AgLiIn2Te4 (space group I-4); HSE06; computed smallest direct gap 1.630 eV
ordered Mg0.5Cd0.25Zn0.25O (space group No. 156), +1.2% (0001) biaxial strain; GW (G0W0@r2SCAN); computed smallest direct gap 2.332 eV
indium gallium aluminum arsenide In4Ga2AlAs7 (space group No. 5); r2SCAN+D4; computed smallest direct gap 0.615 eV
Sc2CdS4 (space group Fd-3m); HSE06; computed smallest direct gap 1.968 eV; vs observed: band gap 2.3 eV (spinel)
C36H32O4 (space group No. 2), at 3 GPa; rVV10; computed smallest direct gap 3.165 eV
La2S2Te (space group No. 139); r²SCAN; computed smallest direct gap 1.651 eV
MgSnN2O8 (space group No. 12); r²SCAN; computed smallest direct gap 2.722 eV
Hg3GeO4 (space group No. 1); HSE06; computed smallest direct gap 3.346 eV; median energy of the optical transitions 6.504 eV
yttrium tantalate (space group No. 4); HSE06@PBE; computed smallest direct gap 5.236 eV; vs observed: YTaO4 (C2/c): optical gap 5.0 eV (single crystal, absorption edge from Tauc plots of polarized transmittance)
NaZrPO5 (space group No. 15); LDA; computed smallest direct gap 4.061 eV
Cd2Ge2PAs3 (space group C2), on the lattice of Hg2Ge2PAs3; HSE06; computed smallest direct gap 0.743 eV
lead bismuth sulfide PbBi2S4 (space group No. 166); r2SCAN+rVV10; computed smallest direct gap 1.059 eV
Sr3TiPbO7 (space group I4mm); PBEsol; computed smallest direct gap 1.945 eV
ordered AuAlSe0.5S1.5 (space group No. 5); LDA+SOC; computed smallest direct gap 1.655 eV
BeCu2GeO4 (space group I-4); HSE06 (remark: doubtful); computed smallest direct gap 1.502 eV
ZnS (space group P63mc), +1.2% uniaxial strain along [11-20]; HSE06; computed smallest direct gap 3.352 eV; vs observed: unstrained ZnS (sphalerite, F-43m): band gap 3.67 eV